DFT results

rhombohedral Dy3Se2 (R-3m, #166) by r2SCAN+rVV10 → shear modulus 40 GPa, Young's modulus 100 GPa
monoclinic Mg3TeSe2 (Cc, #9) by DD-r2SCANH with spin-orbit coupling → excess of the least direct gap over the band gap by DD-r2SCANH 0.00 eV
monoclinic In7RuV8O32 (C2/m, #12) by HSE06 (remark: the magnetic order is undecided) → net moment 0.02 μB per atom
trigonal Li2SnI6 (P-31c, #163) by r2SCAN+rVV10 → bulk modulus 19 GPa
nevskite (BiSe) by r2SCAN+D4 → density 7.88 g/cm³, energy above competing phases 5 meV/atom, states at Fermi level 0.06 per eV per atom [experiment: density 8.4 g/cm³ (hexagonal)]
rock-salt RbI (Fm-3m, #225) by r2SCAN+rVV10 → volume 49.0 Å³ per atom [experiment: volume 49.21 Å³/atom (diffraction)]
Cs3PrSb2O6 (P-3m1) by r2SCAN → bulk modulus 36 GPa
monoclinic Sr2Ho3Te6 (C2/m, #12) by r2SCAN → energy of formation -1.78 eV per atom
orthorhombic Sr3Sn5 (111) (Cmcm, #63) by r2SCAN → work function 2.93 eV
tetragonal PdSi (P4/nmm, #129) by r2SCAN → density 7.86 g/cm³, energy above competing phases 60 meV/atom, cohesive energy 4.84 eV/atom, states at Fermi level 0.23 per eV per atom [experiment: PdSi (MnP type, Pnma): density 7.62 g/cm³ (X-ray density)]
cubic Cd3BeSe4 (P-43m, #215) by r2SCAN → volume 25.4 Å³ per atom
rhombohedral Cs4PbCl6 (R-3c, #167) by r2SCAN+rVV10 → share of the positive part of the expansion at 300 K that modes with a negative Grüneisen parameter cancel, by r2SCAN 1 %
hexagonal GdNi2Al (P63/mmc, #194) by r2SCAN → calculated band gap 0.00 eV
TlAg4Se3 (P4/mmm), (001) surface by r2SCAN → work function 4.35 eV
VP4 (C2/c) by r2SCAN → elongation of the equilibrium shape 1.08, flatness of the equilibrium shape 1.083, share of the equilibrium shape on its main form of face 35 %, mean surface energy of the equilibrium shape 0.97 J/m², formation energy of a 5 nm particle -0.312 eV per atom, sphericity of the equilibrium shape 0.91
thortveitite (Sc2Si2O7) (C2/m, #12) by r2SCAN+rVV10 → volume 11.4 Å³ per atom [experiment: volume 11.47 Å³/atom (diffraction)]
famatinite-type Cu3AsSe4 by r2SCAN+rVV10 (remark: 73% if the elements aren't told apart) → share of the equilibrium shape on its main form of face 58 %
monoclinic Cu2HgGeTe3Se (Cm, #8) by r2SCAN+rVV10 → volume 26.8 Å³ per atom
rhombohedral Ta6W (11-20) (R-3, #148) by r2SCAN+rVV10 → surface energy 3.18 J/m²
orthorhombic Ag2CdSnTe2Se2 (Fmm2, #42) by the study of doping limits (r2SCAN+rVV10, against HSE06's band edges) → n-type doping limit below the conduction-band bottom 0.01 eV, p-type doping limit above the valence-band top 0.01 eV
cubic Sm2MgSe4 (111) (Fd-3m, #227) by r2SCAN+rVV10 → surface energy 0.78 J/m²
double perovskite Sr2MgTeO6 (001) (I4/m, #87) by r2SCAN+U+rVV10 → ionization potential 4.27 eV
hcp Tb, non-spin-polarized by r2SCAN+D4 → volume 32.3 Å³ per atom [experiment: Tb (P63/mmc): volume 31.97 Å³/atom (diffraction)]
rhombohedral ZnAlPSe (R3m, #160) by DD-RSH-CAM with spin-orbit coupling → calculated band gap 3.12 eV
PaHfTc2 (Fm-3m), (100) surface by r2SCAN+rVV10 → work function 3.80 eV
YSeF (P21/m) by r2SCAN+rVV10 → net moment 0.00 μB per atom
monoclinic HfZrNiP (P21/m, #11) by r2SCAN → calculated band gap 0.00 eV
trigonal FeCo5 (P-3m1, #164) by r2SCAN+rVV10 → density 8.83 g/cm³, energy above competing phases 9 meV/atom, cohesive energy 5.04 eV/atom, states at Fermi level 0.77 per eV per atom
Y2In (P63/mmc), (11-20) surface by PBEsol → work function 3.47 eV
ZrSi2O6 (C2/c) by DD-RSH-CAM with spin-orbit coupling → calculated band gap 9.17 eV
ZnInAsTe (R3m) by r2SCAN → density 5.56 g/cm³, energy above competing phases 10 meV/atom, cohesive energy 2.72 eV/atom
cubic Sr4Al6O12Se (321) (I-43m, #217) by r2SCAN (remark: may be polar) → surface energy 1.33 J/m²